compound & space group & case & method & remark & computed band gap [eV] & measured \\
\hline
rhombohedral Al$_{4}$HfZr$_{2}$C$_{6}$ (aluminum hafnium zirconium carbide) & No. 166 & (10$\bar{1}$1) face, d$_{slab}$ = 8.6 Å & HSEsol & - & 0.0 & - \\
rhombohedral TiCu$_{2}$Al$_{4}$ intermetallic & No. 160 & (11$\bar{2}$0) face, d$_{slab}$ = 4.2 Å & DFT-PBEsol & - & 0.0 & - \\
CsGeSbBr6 & P312 & (11-20) surface, 3.6 Å film & DFT-HSE06 & - & 3.0 & - \\
orthorhombic Ag$_{2}$SiSeTe$_{2}$ & No. 36 & - & DFT-PBEsol & - & 0.2 & - \\
orthorhombic Ba$_{3}$Pd$_{2}$Ga$_{2}$ intermetallic & No. 71 & - & r2SCAN+SOC & - & 0.0 & - \\
tetragonal BaMg$_{2}$AuAg intermetallic & No. 107 & (100) face, d$_{slab}$ = 4.5 Å & DFT-HSE06 & - & 0.0 & - \\
monoclinic ZrSe$_{2}$Cl$_{2}$ & No. 12 & 2D sheet, 1-layer slab & DFT (LDA) & - & 1.4 & - \\
CaZn$_{2}$GaAl intermetallic & - & (100) slab, ~10 Å thick ({100} of the parent tetragonal lattice), outermost Al replaced by Sn & DFT-HSE06 & - & 0.0 & - \\
K2PbSnAs2 & P3m1 & (11-20) surface, 4.2 Å film & rev-vdW-DF2 & - & 0.9 & - \\
Y4CS3 & I4/mmm & (100) surface, 8.1 Å film & r2SCAN+D3(BJ) & - & 0.0 & - \\
UBi2O6 & P-3m1 & - & r2SCAN+D4 & - & 2.1 & - \\
tetragonal La$_{4}$Ba$_{2}$Sb$_{3}$O$_{2}$ & No. 139 & (101) face, d$_{slab}$ = 9.7 Å & DFT-PBEsol & - & 0.0 & - \\
Ti$_{2}$NbSb (titanium niobium antimonide) & - & (110) slab, ~10 Å thick, indexed on the ordered crystal's axes, outermost Sb replaced by Bi & DFT-HSE06 & - & 0.0 & - \\
tetragonal LaCu$_{2}$P$_{2}$ (lanthanum copper phosphide) & No. 139 & (100) face, d$_{slab}$ = 11.6 Å & DFT-PBEsol & - & 0.0 & - \\
Ru5PtAg4Cu4 & P-1 & - & DFT-HSE06 & - & 0.0 & - \\
orthorhombic CuGeO$_{3}$ & - & - & HSE06+D3(BJ) & not the ground state & 3.0 & optical gap 3.5 eV (roughly, at an unstated temperature, from the absorption edge) \\
orthorhombic BaCaZnAs$_{2}$ (barium calcium zinc arsenide) & No. 36 & (110) face, d$_{slab}$ = 4.2 Å & DFT-HSE06 & - & 1.8 & - \\
orthorhombic VB (vanadium boride) & No. 62 & (001) face, d$_{slab}$ = 6.4 Å & DFT-HSE06 & - & 0.0 & bulk VB (Cmcm): band gap 0 eV (metallic, no gap) \\
tetragonal LaRh$_{2}$P$_{2}$ (lanthanum rhodium phosphide) & No. 129 & (100) face, d$_{slab}$ = 10.4 Å & DFT-PBEsol & - & 0.0 & - \\
monoclinic AuAg$_{4}$In intermetallic & No. 12 & (100) face, d$_{slab}$ = 13.0 Å & DFT-PBEsol & - & 0.0 & - \\
tetragonal LuZnSn$_{2}$ intermetallic & No. 129 & (100) face, d$_{slab}$ = 8.5 Å & DFT-HSE06 & - & 0.0 & - \\
orthorhombic PbSn$_{2}$TeO$_{4}$Br$_{2}$ & No. 38 & - & DFT-PBEsol & - & 1.1 & - \\
K2OsRuO6 & R-3m & - & GAM & - & 0.0 & - \\
MoMn2Ga & P4/mmm & (110) surface, 4.2 Å film & DFT-r2SCAN & doubtful & 0.0 & - \\
zircon-type VYO$_{4}$ & - & - & DFT-PBEsol & - & 2.9 & band gap 3.8 eV (zircon, single crystal, optical absorption and reflectance) \\
monoclinic Ga$_{12}$Te$_{5}$SeS$_{4}$ & No. 10 & - & vdW-DF2 & - & 0.0 & - \\
trigonal CsKNaP (cesium potassium sodium phosphide) & No. 164 & - & DFT-HSE06 & - & 0.8 & - \\
monoclinic HfTiV$_{10}$ intermetallic & No. 12 & - & HISS & - & 0.0 & - \\
MgZn2S2Se & Imm2 & (010) surface, 11.8 Å film & r2SCAN+D3(BJ)-ATM & - & 2.8 & - \\
Cl6 Li2 Rb1 Y1 & R-3 & - & DFT-r2SCAN & - & 5.8 & - \\
orthorhombic Ca$_{2}$MgO$_{3}$ (calcium magnesium oxide) & No. 71 & (001) face, d$_{slab}$ = 4.9 Å & evGW0@r2SCAN & doubtful & 3.7 & - \\
Ag2CdGeS4 & I-4 & - & revPBE0 & - & 2.8 & Ag2CdGeS4 (orthorhombic): band gap 2.32 eV \\